Calculated properties

- Mo8Se3Te in P3m1: r²SCAN+D3(BJ) ρ 9.115 g/cc, average nearest-neighbor distance ⟨dNN⟩ 2.562 Å, unit cell dimension a 3.148 Å, length of lattice vector c 24.03 Å, average Mo-site bond length (6 nearest neighbors) 2.677 Å
- Sc2InGaN4 in C2: r2SCAN meta-GGA (remark: doubtful: it includes the strain energy of another functional's geometry) formation energy from the elements -1.08 eV/atom
- HfO6SnSr2 in C2/m, no. 12, (001)-plane biaxial strain: +2%: MACE-MPA-0 (machine-learned potential) strain energy 9.201 meV per atom, mean biaxial stress (tension positive) 5.273 GPa
- Hf2O6PbSr in Pmm2, no. 25: DFT (PBE) formation energy from the elements -2.90 eV/atom
- ordered TiGa0.5Al0.5 in Cmmm, no. 65, (100)-plane biaxial strain: +1.5%: PET-OMat-S (machine-learned potential) strain energy 4.296 meV per atom, mean biaxial stress (tension positive) 2.860 GPa
- ordered Sc0.8In0.2N in Immm, no. 71, (010)-plane biaxial strain: -0.8%: DFT (PBE) longest In–neighbour distance in the first coordination sphere 2.325 Å, εzz (z normal to the (010) plane) 0.563 %
- GeN2OSi in P21, no. 4: GW (G₀W₀@PBE) calculated lowest direct bandgap 5.990 eV
- CrN2Zr in P4/mmm, no. 123: DFT (PBEsol) net spin moment 0.72 μB per atom
- ordered ReS0.5Se1.5 in P3m1, no. 156: MS2 near-Fermi-level density of states (DOS, window half-width ≈ 0.2 eV) 0.711 states/eV per atom
- LaYSc2O6 in Pm, at 1.5 GPa: DFT (PBE) average volume per atom 13.7 A^3/atom
- As2CaIr2 in I4/mmm, no. 139: PET-OMat-S (machine-learned potential) formation energy from the elements -0.55 eV/atom
- F2Pb in P212121, no. 19: DFT (PBEsol) average volume per atom 17.7 A^3/atom; vs measured: F2Pb (Fm-3m): volume = 18.02 Å³/atom (diffraction)
- CdI2, atomically thin sheet: PBEsol+D3 electron affinity χ 3.69 eV
- MoN2Zr in P-6m2, no. 187: r2SCAN meta-GGA near-Fermi-level density of states (DOS, window half-width ≈ 0.2 eV) 0.451 states/eV per atom, avg. Fermi velocity vF 2.653 10⁵ m/s
- La3AgAu2O6 in C2/m: DFT (PBEsol) unit cell dimension a 6.629 Å, lattice parameter b 11.48 Å, length of lattice vector c 6.360 Å, ρ 7.426 g/cc, average nearest-neighbor distance ⟨dNN⟩ 2.100 Å, β (conventional cell) 110.4 deg
- Ba2Ca2Cu3HgO8 in P4/mmm, no. 123, (100)-plane biaxial strain: +1.5%: DFT (PBE) near-Fermi-level density of states (DOS, window half-width ≈ 0.4 eV) 0.146 states/eV per atom
- ordered CuTe0.5Se0.5 in P-6m2, no. 187: MACE-MPA-0 (machine-learned potential) (remark: doubtful: it relaxed to a cell whose proportions differ from the given one's by over 8%; without LO-TO splitting) highest phonon wavenumber at q = 0 (without LO–TO splitting) 137 cm^-1
- NiSn2Zn in P-3m1, no. 164: DFT (PBE) average volume per atom 19.7 A^3/atom
- BiS4SbSn, atomically thin sheet: DFT-LDA (remark: doubtful) E_vac − E_VBM 5.98 eV
- ordered SrHf0.5Ti0.5O3 in Pmm2, no. 25, (010)-plane biaxial strain: -1.5%: r2SCAN meta-GGA (remark: doubtful) directional harmonic mean hole mass ⟨1/mh*⟩⁻¹ 1.361 m₀
- ordered LiTa0.5Nb0.5O3 in Fm-3m, no. 225: mBJ (remark: doubtful) CBM effective mass 0.54 m₀
- SnGe3 in R3m, +3% shear strain between [0001] and [1-100]: GFN1-xTB (tight binding) strain energy 1.881 meV per atom, shearing stress (τ) 0.729 GPa
- ordered SnHf0.5Ti0.5O3 in I4mm, no. 107: WC calculated bandgap energy 1.41 eV
- O6Pb2SnZr in P4/mmm, no. 123, at 12 GPa: DFT (PBEsol) unit cell dimension a 5.673 Å, length of lattice vector c 4.042 Å, ρ 9.195 g/cc, average nearest-neighbor distance ⟨dNN⟩ 2.169 Å, average Zr-site bond length (6 nearest neighbors) 2.021 Å